Calculations on a (001) film of Co (thickness t ≈ 14 Å) with GGA-PBEsol yield a work function of 4.78 eV. With vdW-DF-cx, we obtain for the (010) facet of TiGeSi [Fdd2] (10.8 Å slab) a work function of 4.07 eV. Calculations on the (010) surface of PtPd2Ni3Si3 [Amm2] (15.7 Å film) with GGA-PBEsol yield a work function of 4.84 eV. With r²SCAN, we obtain for a (0001) film of Fe3Sn (approximately 8 Å thick, with Re on the outermost Sn sites) (remark: doubtful) a work function of 4.75 eV. Calculations on the (11-20) surface of LiNiO6I [P312] (7.5 Å film) with GGA-PBE yield a work function of 7.13 eV. With DFT-LDA, we obtain for a sheet of Mn2SbPSe6 [R3] (thickness 1 layer) a work function of 5.17 eV. Calculations on a sheet of HfZrTaSe6 [P312] (2 layers) with PBE+D3(BJ) yield a work function of 5.00 eV. With GGA-PBE, we obtain for the (001) surface of CdIn2 [C2/m] (22.8 Å film) a work function of 3.94 eV. With GGA-PBEsol, we obtain for the (110) facet of NiCuAl2 [P4/mmm] (8.2 Å slab) a work function of 4.78 eV. With optB88-vdW, we obtain for a (010) film of NiCu5 (approximately 11 Å thick, with Fe on the outermost Cu sites) a work function of 4.43 eV. Calculations on the (001) facet of C49 ZrSi2 (3.7 Å slab) with GGA-PBE yield a work function of 4.18 eV. Experimentally, ZrSi2 (Cmcm) has a work function of 4.1 eV. With r²SCAN, we obtain for the (010) facet of Ag2PdO2 [Immm] (11.4 Å slab) a work function of 4.82 eV. Calculations on the (10-10) facet of LuY [R-3m] (6.0 Å slab) with GGA-PBE yield a work function of 2.86 eV. Calculations on the (100) facet of In2GaAl3As6 [C2/m] (13.6 Å slab) with vdW-DF yield a work function of 4.20 eV. With r2SCAN+SOC, we obtain for a sheet of Td-WTe2 (3-layer) a work function of 4.44 eV. In experiments on WTe2 (Pmn21), the work function is 4.9 eV ((001) face, laser ARPES). Calculations on the (101) surface of YTi2S4I [P4/mmm] (12.4 Å film) with GGA-PBEsol yield a work function of 4.79 eV. With DFT-LDA, we obtain for a sheet of NbWSe4 [Cm] (2-layer) a work function of 5.67 eV. Calculations on the (001) surface of MoO2 [Fd-3m] (6.1 Å film) with BLYP yield a work function of 4.78 eV. As measured, MoO2 (P21/c) has a work function of 5.9 eV (photoemission spectroscopy). With GGA-PBEsol, we obtain for the (100) facet of Mg4PdZn [C2/m] (15.1 Å slab) a work function of 2.58 eV. With DFT-LDA, we obtain for the (111) surface of Ti3Sn [Pm-3m] (9.6 Å film) a work function of 4.55 eV. With GGA-PBE, we obtain for the (100) facet of TiMo [Cmmm] (9.5 Å slab) a work function of 3.65 eV. Calculations on the (010) facet of Co2Ge [Pnma] (5.7 Å slab) with GGA-PBEsol yield a work function of 4.81 eV. Calculations on the (010) facet of ordered NbW0.5Mo0.5 [Cmmm] (6.8 Å slab) with GGA-PBE yield a work function of 4.64 eV. Calculations on the (11-20) facet of LiFeSSe [P3m1] (3.5 Å slab) with DFT-LDA (remark: doubtful) yield a work function of 4.89 eV. With GGA-PBEsol, we obtain for a (11-20) film of CaMgSi (with a thickness of about 9 Å, orientation given in the ordered crystal's own axes) a work function of 3.83 eV. Calculations on a Sn-for-Ga substitution (Sn_Ga) in a sheet of GaS (1 out of 18) with GGA-PBE yield a work function of 4.35 eV. Calculations on the (001) facet of B20 NiSi (8.9 Å slab) with GGA-PBE yield a work function of 4.71 eV. As measured, NiSi (Pnma) has a work function of 4.82 eV. With GGA-PBEsol, we obtain for the (110) facet of SbVSe4 [Imma] (7.7 Å slab) a work function of 5.17 eV. Calculations on a (001) film of TiO2 (approximately 9 Å thick, with Se on the outermost O sites) with GGA-PBE yield a work function of 5.42 eV. With GGA-PBEsol, we obtain for a sheet of ordered Hf0.25Zr0.75SnTe4 a work function of 5.21 eV. With GGA-PBE, we obtain for the (100) surface of RuPdGe2 [P21] (9.7 Å film) a work function of 4.42 eV. With GGA-PBE, we obtain for the (110) surface of Mo2Pt3Pd [Pmm2] (4.5 Å film) a work function of 4.98 eV.